Computed values

We ran DFT-PBEsol on Pt3Zn3Sn2 (No. 25) (+2% biaxial (010) strain at constant perpendicular cell length) (remark: doubtful) and found that its strain-induced change in total energy is 11.03 meV atom⁻¹. When HgTe (No. 216) is calculated with WC, the Hill shear modulus is 15.77 GPa, the Young's modulus E in the Hill approximation is 42.69 GPa, the elastic modulus C44 is 23.03 GPa, the polycrystalline transverse sound velocity is 1.420 km s⁻¹ and the θD from elastic constants is 145.6 K. When it is measured, the shear modulus is 14.7 GPa, the Young's modulus is 39.4 GPa (290 K, Hill average from single-crystal stiffnesses), the C44 is 21.23 GPa (sphalerite, 300 K) and the Debye temperature is 141 K (sphalerite). We ran DFT-PBE on AlP (No. 166) (with the lattice vectors of GaP) and found that its ⟨dNN⟩ is 2.305 Å and its average nearest-neighbor distance at the 4-coordinate Al site is 2.433 Å. We ran DFT-PBE on a nanosheet of Al2TeSe and found that its calculated smallest valence-to-conduction band gap at the same k-point is 2.034 eV. We ran DFT-PBE on SrPbTi2O6 (No. 121) (biaxial ε∥ = +0.75%, (110) plane) and found that its strain-induced change in total energy is 1.199 meV atom⁻¹ and its mean biaxial stress (tension positive) is 2.312 GPa. When SiC7 (No. 215) is calculated with r²SCAN+rVV10, the V/N is 6.8 Å³ per atom. We ran DFT (r2SCAN) on Rb2AgNiF6 (No. 225) and found that its highest spin moment of any atom is 1.510 μ_B. When Li2P3 (No. 12) is calculated with SevenNet-l3i5 (machine-learned potential), the V/N is 19.0 Å³ per atom.